Formula  Space group  Case  measured  Theory  Remark  Atomic volume [Å^3/atom]
Be2 S1 Te3 Zn2  R3m, No. 160  -  -  r2SCAN  -  23.3
Al3 Ba2 O8 Sc1  P3, No. 143  -  -  MACE-MPA-0 (machine-learned potential)  -  16.4
Ti5Ta  P-62m  -  -  EAM (force field)  -  17.8
Ag2CuPS4  I-42m  -  -  vdW-DF-cx  -  20.0
Cd2 Hg2 S1 Se3  P3m1, No. 156  -  -  PET-OMAD-S (machine-learned potential)  -  27.6
Br1 Cl5 K2 V1  I4mm, No. 107  -  -  PBEsol  -  25.4
Ag4 In1 Sb1 Sn2  I4/mmm, No. 139  -  -  r2SCAN  -  23.6
O2 S1  Aea2, No. 41  -  volume = 18.45 Å³/atom (143 K, diffraction)  vdW-DF2  -  17.3
Hf1 Si4 Ti3  Pmmm, No. 47  uniaxially strained by -2% along [100]  -  PET-MAD-S 1.6 (machine-learned potential)  -  15.1
Mo1 P2 Sb2 W1  Cm, No. 8  biaxially strained by -1.2% in the (001) plane  -  r2SCAN  -  17.7
In3 Np1  Pm-3m, No. 221  -  -  optPBE-vdW  -  25.3
Mo2 Ru1 Ti2  I4/mmm, No. 139  -  -  PBEsol  -  14.8
Cl6 Ga1 Ru1  R-3, No. 148  biaxially strained by -1.5% in the (0001) plane  -  HSE06  -  20.6
Ba2 O3 Sr1  C2/m, No. 12  C2/m ordering  -  r2SCAN  -  19.9
PuSbTe  P4/nmm  -  -  LDA  -  25.9
Ca1 O8 Sb2 Sn1  Cmmm, No. 65  -  -  PBEsol  -  12.6
KBiSe2  P4/mbm  -  KBiSe2 (R-3m): volume = 30.22 Å³/atom (298 K, diffraction)  PBEsol  -  27.7
Ga1 Lu4 Mg3  P4/mmm, No. 123  -  -  r²SCAN-L  -  24.1
L12 TiAl3  -  biaxially strained by +1.5% in the (001) plane  -  PBEsol  -  15.7
B2 C1 Pu1  R-3m, No. 166  biaxially strained by +3% in the (10-10) plane  -  PBEsol  -  11.4
Co1 Mn1 Ni2 Pt2  P2, No. 3  -  -  PET-OMat-S (machine-learned potential)  -  13.0
Fe4 Nb1 Rh1  F-43m, No. 216  parallel magnetic moments  -  SCAN+rVV10  doubtful  12.7
YLu2Au3  P4/mmm  -  -  PBEsol  -  21.5
Ag1 Cr1 Te2  Cm, No. 8  -  -  PBEsol  not the ground state  24.6
Nb5Ni2  I4/mmm  at 8 GPa  -  r²SCAN+rVV10  -  15.2
Co1 Pd5 Pt2  I4/mmm, No. 139  collinear AFM, moments changing sign from one (101) plane to the next  -  r2SCAN  doubtful: the cells may be in different spin or electronic states, so their differences needn't come from the stated change  14.7
Sn4Si3  R3m  +2% biaxial strain in the (0001) plane  -  PBEsol  -  28.8
In2AlN3  P3m1  -  -  PET-MAD-S 1.6 (machine-learned potential)  -  13.8
As3 Cs1 Mg1 Zn3  Pmm2, No. 25  -  -  r2SCAN  -  24.1
Al1 K1 Te2  P42/m, No. 84  -  -  r2SCAN  -  48.5
Cu1 La3 S7 Zr1  P63, No. 173  biaxially strained by -1.2% in the (10-10) plane  -  HSE06  -  23.7
Ba1 S1  P63/mmc, No. 194  -  Ba1 S1 (Fm-3m): volume = 32.58 Å³/atom (diffraction)  r2SCAN  -  32.6